Compound & Space group & System & Theory & Remark & Theoretical E_g^dir [eV] & experiment \\
\hline
orthorhombic AuSrP (100) & No. 36 & 12.0 Å film & PBEsol & - & 0.496 & - \\
CaPtH4 & Immm & (100) surface, 7.7 Å film & HISS+SOC & - & 2.870 & - \\
trigonal ordered In₀.₇₅Al₀.₂₅As (112̄0) & No. 156 & 8.4 Å film & HSE06 & - & 1.911 & - \\
orthorhombic Zn₂MgS₂Te (100) & No. 44 & 6.0 Å film & HSE06 & - & 2.510 & - \\
rhombohedral HfLa₂MgO₆ (112̄0) & No. 148 & 11.4 Å film & r2SCAN & - & 4.356 & - \\
monoclinic AlBN₂ (010) & No. 7 & 16.9 Å film & HISS & - & 5.297 & - \\
tetragonal CdTl₂GeS₄ & No. 121 & - & PBEsol & - & 0.730 & - \\
monoclinic ZnCd₂Te₃ (100) & No. 5 & 13.5 Å film & GAM & - & 1.346 & - \\
trigonal Ga₃As₂Sb (101̄0) & No. 157 & 18.5 Å film & TASK & - & 1.245 & - \\
TlSbF6 & C2/m & (100) surface, 3.8 Å film & HSE06 & - & 6.320 & - \\
W4MoS6Te4 & Cm & sheet, 1 layer & MS0 & - & 1.467 & - \\
monoclinic Ga₂In₂S₃Se & No. 8 & - & EV93 & - & 1.589 & - \\
monoclinic GeBiSbTe₄ & No. 12 & two-dimensional structure, 2 layers & LDA & - & 0.543 & bulk GeBiSbTe4 (trigonal, R-3m): band gap = 0.2 eV \\
Hf2SnSe5Te & Cm & sheet, 1 layer & MS-PBEl & doubtful: the gap is so narrow that the bands may be crossed or inverted & 0.835 & - \\
Bi2InS4I & C2/m & (010) surface, 3.9 Å film & HSE06 & - & 3.011 & - \\
UO3 & P212121 & (100) surface, 10.4 Å film & HSE06 & - & 3.683 & bulk UO3 (P21): band gap = 2.17 eV (experimental value quoted from Idriss) \\